{"formula": "Hg2Zn3S2Te3", "sg": "No. 160", "xc": "r²SCAN", "density [g cm⁻³]": 6.321, "average nearest-neighbor distance [Å]": 2.554, "lattice constant a [Å]": 4.259, "c-axis length [Å]": 52.40, "mean Hg-site bond distance (CN = 4) [Å]": 2.682}
{"formula": "GaTaO4 (gallium tantalate)", "sg": "No. 216", "experiment": "GaTaO4 (P2/c): band gap 4.61 eV (powder, diffuse reflectance)", "xc": "r²SCAN", "theoretical electronic band gap [eV]": 5.43}
{"formula": "MgHfIrGa", "sg": "No. 216", "xc": "HSE06", "formation energy from the elements [eV/atom]": -0.69}
{"formula": "ScMoSnN", "sg": "No. 187", "xc": "SevenNet-0 (machine-learned potential)", "bulk modulus [GPa]": 179}
{"formula": "Y2AgC", "sg": "No. 166", "xc": "HSE06", "mean atomic volume [Å^3/atom]": 21.3}
{"formula": "Nb2O5 (niobium pentoxide)", "sg": "No. 12", "case": "uniaxially strained by +3% along [001], zero transverse strain", "experiment": "Nb2O5 (phase not stated): band gap 3.4 eV (n-type)", "xc": "GGA-PBEsol", "theoretical electronic band gap [eV]": 2.62}
{"formula": "ZrInZn2", "sg": "P4/mmm", "xc": "GGA-PBEsol", "formation energy from the elements [eV/atom]": -0.33}
{"formula": "YAu5", "sg": "P6/mmm", "case": "on the lattice of YZn5", "xc": "GGA-PBEsol", "DOS near EF (about ±0.2 eV) [states/eV per atom]": 0.567, "direction-averaged Drude plasma frequency [eV]": 5.956, "Drude plasma frequency for light polarized in the basal plane [eV]": 5.059, "free-carrier plasma energy in the c direction [eV]": 7.430, "orientation-averaged ρλ product [10⁻¹⁶ Ω m²]": 9.645, "ρλ perpendicular to the c-axis [10⁻¹⁶ Ω m²]": 10.72}